Measurements on AuSn4 (Aea2) find a volume of 24.84 Å³/atom (diffraction). When eta-AuSn4 (Ccce) is calculated with DFT-PBEsol, the V/N is 25 A^3/atom. Experiment gives GaCuO2 (R-3m) a volume of 11.32 Å³/atom (diffraction). We ran DFT-PBEsol on 2H delafossite GaCuO2 and found that its V/N is 11 A^3/atom. We ran revPBE+D3(BJ) on tetragonal Ge2SiC (P-4m2) (-2% biaxial strain in the (001) plane) and found that its V/N is 16 A^3/atom. When hexagonal Pt3Ru5 (P-6m2) (+2% biaxial strain in the (0001) plane) is calculated with MACE-MPA-0 (machine-learned potential), the V/N is 15 A^3/atom. When trigonal NbSiC2 (P3m1) (+2% uniaxial strain along [11-20]) is calculated with PET-OMAD-S (machine-learned potential), the V/N is 12 A^3/atom. When orthorhombic SnZrO4 (Cmmm) (-2% biaxial strain in the (010) plane) is calculated with DFT-PBEsol, the V/N is 12 A^3/atom. Measurements on ScLaO3 (Pnma) at ambient pressure find a volume of 13.31 Å³/atom (diffraction). When trigonal ScLaO3 (P3m1) (at 12 GPa) is calculated with DFT-PBE, the V/N is 13 A^3/atom. Experimentally, unstrained TiSrO3 (Pm-3m) has a volume of 11.91 Å³/atom (diffraction). We ran DFT (LDA) on cubic TiSrO3 (Pm-3m) (+0.8% biaxial strain in the (001) plane) and found that its V/N is 12 A^3/atom. When SrS (Fm-3m) is measured, the volume is 27.26 Å³/atom (diffraction). When rock-salt SrS is calculated with PBE+D3(BJ), the V/N is 27 A^3/atom. When monoclinic MnRu3O8 (C2/m) (-1.5% biaxial strain in the (001) plane) is calculated with DFT-PBE, the V/N is 10 A^3/atom. In the lab, Sn (I41/amd) shows a volume of 27.06 Å³/atom (298 K, diffraction). We ran DFT-r2SCAN on Sn (Fm-3m) and found that its V/N is 27 A^3/atom. When HfZr2NbO8 (P-4m2) is calculated with DFT-PBEsol, the V/N is 11 A^3/atom. We ran DFT-PBEsol on Sn5Si9 (R3m) and found that its V/N is 25 A^3/atom. Measurements on ZnNa2SiO4 (Pc) find a volume of 12.51 Å³/atom (diffraction). We ran DFT-r2SCAN on orthorhombic ZnNa2SiO4 (C2221) and found that its V/N is 13 A^3/atom. When rhombohedral Sn2ZnCdO6 (R3) is calculated with SevenNet-0 (machine-learned potential), the V/N is 13 A^3/atom. We ran PET-OMAD-S (machine-learned potential) on hexagonal Cr6YGe6 (P6/mmm) (+0.5% uniaxial strain along [0001]) and found that its V/N is 14 A^3/atom.